Calculated properties

Ru5Pt3 in Pmm2, +2% uniaxial strain along [100] by PET-OMAD-S (machine-learned potential) => cell volume per atom 14 Å³ per atom
beta-tin silicon in I41/amd, +1% biaxial strain in the (001) plane by PET-OMAD-S (machine-learned potential) => strain energy E_s 1.971 meV atom⁻¹, direction-averaged in-plane stress σ_ip (positive for tension) 2.070 GPa
Ba3SrTa2O9 in P-3m1 by PBEsol => cell volume per atom 15 Å³ per atom; vs experiment: Ba3SrTa2O9 (P63/mmc): volume 16.34 Å³/atom (diffraction)
Pd2Si in P63/mmc, at 6 GPa by LDA => density of electronic states g(E) within roughly 0.2 eV on either side of the Fermi level 0.460 states/eV per atom